{"formula": "rock-salt HfB", "sg": "Fm-3m, #225", "xc": "PET-OMAD-S (machine-learned potential)", "remark": "without LO-TO splitting", "highest optical phonon frequency at Γ [1/cm]": 494}
{"formula": "CSi9", "sg": "I-4m2, #119", "xc": "SevenNet-l3i5 (machine-learned potential)", "Hill shear modulus [GPa]": 47.67, "Young's modulus E in the Hill approximation [GPa]": 123.4, "single-crystal elastic constant C11 [GPa]": 153.0, "single-crystal elastic constant C12 [GPa]": 53.06, "single-crystal elastic constant C13 [GPa]": 81.79, "single-crystal elastic constant C33 [GPa]": 169.1}
{"formula": "Sn4Si3C", "sg": "Pm, #6", "xc": "rev-vdW-DF2", "ΔEf [eV/atom]": 0.29}
{"formula": "BiInS2Te", "sg": "Imm2, #44", "case": "at 2 GPa", "xc": "PBE", "remark": "doubtful", "reciprocal of the direction-averaged inverse hole effective mass [mₑ]": 0.845}
{"formula": "AgS", "sg": "C2/c, #15", "case": "-2.4% biaxial strain in the (001) plane, other dimensions held", "xc": "PBEsol", "mean NN distance [Å]": 2.406, "minimum first-shell coordination distance d_min of S [Å]": 2.406, "largest S–ligand distance in the first coordination shell [Å]": 2.469}
{"formula": "B2Te5", "sg": "I4/m, #87", "xc": "RPBE", "lowest zone-center optical phonon frequency (negative if imaginary) [1/cm]": 68.54}
{"formula": "ordered AlP0.8Sb0.2", "sg": "Imm2, #44", "xc": "PET-MAD-S 1.6 (machine-learned potential)", "Hill shear modulus [GPa]": 41.87, "Young's modulus E in the Hill approximation [GPa]": 105.1, "isotropic Poisson ratio (VRH)": 0.255, "empirically predicted hardness HV [GPa]": 6.322, "polycrystalline longitudinal sound velocity [km s⁻¹]": 6.672, "aggregate shear-wave velocity VS [km s⁻¹]": 3.825}
{"formula": "NaCl-type MnTe", "xc": "LAK", "remark": "not the ground state", "magnetic moment per atom [Bohr magnetons per atom]": 2.50}
{"formula": "wurtzite InN", "sg": "P63mc", "xc": "PBEsol", "remark": "doubtful", "single-crystal elastic constant C44 [GPa]": 46.80, "isotropic Poisson ratio (VRH)": 0.327, "empirically predicted hardness HV [GPa]": 7.972, "polycrystalline longitudinal sound velocity [km s⁻¹]": 5.457, "aggregate shear-wave velocity VS [km s⁻¹]": 2.766, "Debye temperature from elastic constants [K]": 370.2, "lab value": "Vickers hardness = 11.2 GPa, Debye temperature = 660 K (calorimetric, fit over narrow temperature range, heat capacity Debye fit); InN (P63mc): C44 = 55 GPa (film, grazing-incidence inelastic x-ray scattering)"}
{"formula": "YSc2AlN4", "sg": "I4/mmm, #139", "case": "at 6 GPa", "xc": "SevenNet-0 (machine-learned potential)", "atomic volume [Å^3/atom]": 11.5}
{"formula": "In4GeO8", "sg": "C2/m, #12", "xc": "revPBE", "remark": "doubtful: it includes the strain energy of another functional's geometry", "ΔEf [eV/atom]": -1.33}
{"formula": "Ba2ZnS3", "sg": "Pnma, #62", "case": "-1% biaxial strain in the (001) plane", "xc": "PET-OMat-S (machine-learned potential)", "elastic strain energy [meV per atom]": 1.343, "average of the two in-plane principal stresses (tension taken as positive) [GPa]": -0.796}
{"formula": "C", "sg": "Ia-3, #206", "case": "+2.4% biaxial strain in the (110) plane", "xc": "Tersoff (force field)", "atomic volume [Å^3/atom]": 5.7, "lab value": "unstrained C (Fd-3m): volume = 5.67 Å³/atom (303 K, diffraction)"}
{"formula": "Sr3HfRuO7", "sg": "I4mm, #107", "xc": "PBE", "remark": "doubtful", "density of states N(E) averaged over approximately EF ± 0.4 eV [states/eV per atom]": 0.236}
{"formula": "ordered ScAl0.5Ga0.5O3", "sg": "R3, #146", "xc": "PBEsol", "calculated Eg (direct) [eV]": 4.795}
{"formula": "Zr5CN4", "sg": "I4/m", "xc": "PET-OMat-S (machine-learned potential)", "bulk modulus B [GPa]": 234}